rocksalt ZrC (Fm-3m)
functional: DFT-PBEsol
V/N: 12.7 Å3/atom
measured: volume 12.98 Å³/atom (298 K, diffraction)

rhombohedral KO3Br (R3m), under uniaxial strain of +0.8% in the [1-100] direction
functional: DFT-PBE
V/N: 18.6 Å3/atom
measured: unstrained KO3Br (R3m): volume 16.95 Å³/atom (diffraction)

TaHf2NbGe4 (Pmmm), -1.2% biaxial strain in the (001) plane
functional: DFT-PBEsol
V/N: 17.1 Å3/atom

Ag
functional: DFT-PBEsol
V/N: 16.6 Å3/atom
measured: volume 17.06 Å³/atom (diffraction)

Ge2In2STe4 (Cm), at 2 GPa
functional: DFT (LDA)
V/N: 25.6 Å3/atom

hcp Li (P63/mmc)
functional: DFT-PBE
V/N: 20.1 Å3/atom
measured: volume 21.34 Å³/atom (78 K, diffraction)

tetragonal ordered Cd0.5Hg0.5Te (P4/mmm), under uniaxial strain of +1.5% in the [001] direction
functional: DFT (LDA)
V/N: 26.6 Å3/atom

h-ScN (P63/mmc)
functional: revTPSS
V/N: 13.6 Å3/atom
measured: ScN (Fm-3m): volume 10.94 Å³/atom (diffraction)

rhombohedral ordered CoGe0.25Si0.75 (R3), under uniaxial strain of +2% in the [11-20] direction
functional: DFT-PBEsol
V/N: 11.1 Å3/atom

tetragonal Ge2Si (I-4m2), (110) biaxial strain, ε = -1%
functional: DFT (LDA)
V/N: 21.3 Å3/atom

monoclinic ordered AlP0.5As0.5 (C2)
functional: GFN1-xTB (tight binding)
V/N: 21.5 Å3/atom

NbMo (R-3m)
functional: PET-OMat-S (machine-learned potential)
V/N: 17.5 Å3/atom